2H-GeC(10-10) slab, d_slab = 14.1 Å, hydrogen termination by PBE+D3(BJ) → conduction band minimum below the vacuum level 1.8 eV
YbTe in Fm-3m, (001) surface, 9.3 Å film by r²SCAN+D4 (remark: 4f levels left out) → conduction band minimum below the vacuum level 2.9 eV
Sb2Te3 in R-3m, sheet, 1 layer by DFT (LDA) → conduction band minimum below the vacuum level 4.4 eV
rhombohedral LaAgO2(11-20) slab in R-3m, t_film = 3.8 Å by DFT (PBEsol) → conduction band minimum below the vacuum level 1.9 eV
Mg2SnSiN4 in I-4, (100) surface, 11.8 Å film by HSE06@PBE → conduction band minimum below the vacuum level 5.2 eV
hexagonal WS2 in P63/mmc, two-dimensional (2D) nanosheet, 3 monolayers by HSE06@PBE → conduction band minimum below the vacuum level 3.7 eV; vs measured: WS2 (R3m): electron affinity 3.62 eV (film, 1 layer, inverse photoemission with UPS)
tetragonal ScNbO4(001) slab in I41/a, t_film = 10.6 Å by DFT (PBE) → conduction band minimum below the vacuum level 4.3 eV
trigonal Cd3S2Te(11-20) slab in P-3m1, t_film = 8.0 Å by DFT (PBE) → conduction band minimum below the vacuum level 4.7 eV
zinc-blende BP(110) slab in F-43m, t_film = 9.6 Å by revPBE → conduction band minimum below the vacuum level 4.9 eV
CaCl2, (001) film, about 10 Å thick, with Ba for the outermost Ca by DFT (PBEsol) → conduction band minimum below the vacuum level 1.2 eV
orthorhombic AgInS2(010) slab, t_film = 8.2 Å by SCAN → conduction band minimum below the vacuum level 4.5 eV
Sn3CGe2 in P3m1, (11-20) surface, 4.1 Å film by PBE+rVV10L → conduction band minimum below the vacuum level 4.1 eV
sphalerite ZnSe(110) slab, t_film = 10.0 Å by DFT (PBE) → conduction band minimum below the vacuum level 3.8 eV; vs measured: electron affinity 4.12 eV ((110) face, photoemission ionisation energy minus band gap)
monoclinic Ge2Sb2Te5(010) slab in Cm, t_film = 6.0 Å by DFT (LDA) → conduction band minimum below the vacuum level 4.1 eV
GeSiO4 in P21/c, (010) surface, 8.7 Å film by DFT (r2SCAN) → conduction band minimum below the vacuum level 5.0 eV
hexagonal ZrSSe in P63mc, two-dimensional (2D) nanosheet, 2 monolayers by DFT (r2SCAN) (remark: doubtful) → conduction band minimum below the vacuum level 5.7 eV
orthorhombic GaAlO3(100) slab in Pmn21, t_film = 6.1 Å by HSEsol (remark: doubtful: the cells may differ in a second way, such as a distortion that only some of them made, so their differences needn't come from the stated change) → conduction band minimum below the vacuum level 3.7 eV
InAlO3 in R3c, (11-20) surface, 5.2 Å film by PBE+D3 → conduction band minimum below the vacuum level 4.7 eV
NaLuS2 in R-3m, (11-20) surface, 5.7 Å film by hybrid DFT (HSE06) → conduction band minimum below the vacuum level 2.3 eV
trigonal ordered Cd0.5Zn0.5Se(11-20) slab in P3m1, t_film = 6.2 Å by rev-vdW-DF2 → conduction band minimum below the vacuum level 4.2 eV
tetragonal SnF2(001) slab, t_film = 8.2 Å by DFT (r2SCAN) → conduction band minimum below the vacuum level 2.1 eV
B1 PbS(001) slab, t_film = 18.1 Å by DFT (PBE) → conduction band minimum below the vacuum level 3.3 eV; vs measured: PbS (Fm-3m): electron affinity 4.6 eV (300 K)
hexagonal MoSeTe in P63mc, two-dimensional (2D) nanosheet, 3 monolayers by DFT (r2SCAN) (remark: doubtful) → conduction band minimum below the vacuum level 3.4 eV
trigonal Ba2CaF6(11-20) slab in P-3m1, t_film = 8.5 Å by HSE06@PBE → conduction band minimum below the vacuum level 0.7 eV
zinc-blende AlN(110) slab, t_film = 10.8 Å by revPBE+D3(BJ) → conduction band minimum below the vacuum level 2.7 eV; vs measured: AlN (phase not stated): electron affinity 1.9 eV (clean surface, approximate)
trigonal LaYO3(11-20) slab in P3m1, t_film = 3.8 Å by DFT (PBE) → conduction band minimum below the vacuum level 1.5 eV
In3Ga3Se4Te2, two-dimensional (2D) nanosheet by PBE+SOC (remark: doubtful) → conduction band minimum below the vacuum level 3.8 eV
CuPt-ordered Ga2PAs in R3m, (11-20) surface, 8.0 Å film by RPBE → conduction band minimum below the vacuum level 3.7 eV
orthorhombic ordered Sn0.25Si0.75(100) slab in Pmn21, d_slab = 8.1 Å, hydrogen termination by DFT (PBEsol) → conduction band minimum below the vacuum level 3.6 eV
AlVC2 in P63mc, (11-20) surface, 8.2 Å film by DFT (PBEsol) → conduction band minimum below the vacuum level 4.1 eV
ilmenite-type LiNbO3(0001) slab, t_film = 9.4 Å by optB88-vdW → conduction band minimum below the vacuum level 3.0 eV; vs measured: LiNbO3 (R3c): electron affinity 1.5 eV
beta-Ge3N4 in P63/m, (0001) surface, 7.8 Å film by PBE+D3(BJ) → conduction band minimum below the vacuum level 5.2 eV